lead titanium oxide (PbTi$_3$O$_7$) (P2$_1$/m), In replacing Ti (InTi) (site 3 of 3), 1 in 12 by r2SCAN+rVV10 (remark: doubtful: the moment doesn't fit the electron count, so bands are partly filled on this k-mesh) => calculated maximum bandgap in the neighbourhood of the Fermi energy 2.075 eV, calculated gap between the highest occupied and lowest unoccupied levels 0.000 eV
CuGeF6 (P-1) by SOGGA11 => calculated maximum bandgap in the neighbourhood of the Fermi energy 3.488 eV, calculated gap between the highest occupied and lowest unoccupied levels 0.171 eV
tetragonal WO$_3$ (P4/nmm) by sX-LDA => calculated maximum bandgap in the neighbourhood of the Fermi energy 1.351 eV, calculated gap between the highest occupied and lowest unoccupied levels 1.351 eV [measured: WO3 (P21/c): band gap = 2.6 eV (n-type)]
TeO3 (R-3c) by DD-RSH-CAM => calculated maximum bandgap in the neighbourhood of the Fermi energy 3.902 eV, calculated gap between the highest occupied and lowest unoccupied levels 3.902 eV [measured: band gap = 3.25 eV (VF3-type rhombohedral (phase I, beta-TeO3), powder)]
In$_3$Ga$_3$S$_2$Se$_4$ (P3m1), neutral In-on-Ga antisite defect (InGa) (site 1 of 3), 36-atom cell by HSE06+D3(BJ) => calculated maximum bandgap in the neighbourhood of the Fermi energy 0.910 eV, calculated gap between the highest occupied and lowest unoccupied levels 0.910 eV
Ga2Se3 (C2/m), neutral Se vacancy (site 1 of 3), 30-atom cell by DD-r2SCANH => calculated maximum bandgap in the neighbourhood of the Fermi energy 1.871 eV, calculated gap between the highest occupied and lowest unoccupied levels 1.871 eV [measured: undoped Ga2Se3 (phase not stated): band gap = 1.98 eV]
4H-ZnS (P6$_3$mc), Bi replacing S (BiS) (site 2 of 2), 1 in 16 by r²SCAN (remark: doubtful: the moment doesn't fit the electron count, so bands are partly filled on this k-mesh) => calculated maximum bandgap in the neighbourhood of the Fermi energy 0.804 eV, calculated gap between the highest occupied and lowest unoccupied levels 0.000 eV [measured: undoped ZnS (4H, P63mc): band gap = 3.85 eV]
ilmenite NiTiO$_3$ by CAM-B3LYP (remark: not the ground state) => calculated maximum bandgap in the neighbourhood of the Fermi energy 7.020 eV, calculated gap between the highest occupied and lowest unoccupied levels 7.020 eV, maximum site-projected spin moment 1.735 μ_B [measured: ordered moment = 2.25 μB (powder, for Ni, neutron diffraction)]